Calculated properties

DFT-HSE06 predicts that LuTiNO2 [I212121] has a V/N of 11 Å³/atom. DFT (LDA) predicts that zinc diarsenide (ZnAs$_2$) [P$\bar{3}$m1, no. 164] has a V/N of 18 Å³/atom. In the lab, ZnAs2 (P21/c) shows a volume of 23.29 Å³/atom (diffraction). DFT-r2SCAN gives GeSi$_4$C$_4$Sn [I$\bar{4}$, no. 82] a V/N of 13 Å³/atom. HSEsol gives SnSi$_6$C [P$\bar{4}$2m, no. 111] ((001) biaxial strain, ε = -2.4%) a V/N of 18 Å³/atom. DFT-PBEsol predicts that MgBeGe$_2$P$_4$ [I$\bar{4}$, no. 82] ((001) biaxial strain, ε = -3.6%) has a V/N of 19 Å³/atom. DFT-r2SCAN predicts that GaAl$_2$P$_3$ [Imm2, no. 44] (at 2 GPa) has a V/N of 20 Å³/atom. DFT-PBEsol predicts that TaP$_4$ [C2/c, no. 15] has a V/N of 17 Å³/atom. DFT-r2SCAN predicts that Ca$_3$W$_2$O$_9$ [R$\bar{3}$m, no. 166] has a V/N of 12 Å³/atom. DFT-r2SCAN gives Ni5Sn [Cmmm] a V/N of 12 Å³/atom. MS1 predicts that barium hafnium sulfide (BaHfS$_3$) [R$\bar{3}$c, no. 167] has a V/N of 25 Å³/atom. DFT-PBEsol predicts that SnN [P-62m] has a V/N of 14 Å³/atom. DFT-PBEsol gives RhCoPd2As2 [P-4m2] a V/N of 14 Å³/atom. PET-OMat-S (machine-learned potential) gives V2GaN [R-3m] a V/N of 12 Å³/atom. MACE-MPA-0 (machine-learned potential) predicts that CsScCdBr$_6$ [P312, no. 149] has a V/N of 41 Å³/atom. SOGGA11 predicts that GaAlBAs3 [P3m1] (+1.5% biaxial strain in the (0001) plane) has a V/N of 20 Å³/atom. SevenNet-l3i5 (machine-learned potential) predicts that Ba$_4$SbAs$_3$O$_{14}$ [C2/m, no. 12] has a V/N of 14 Å³/atom.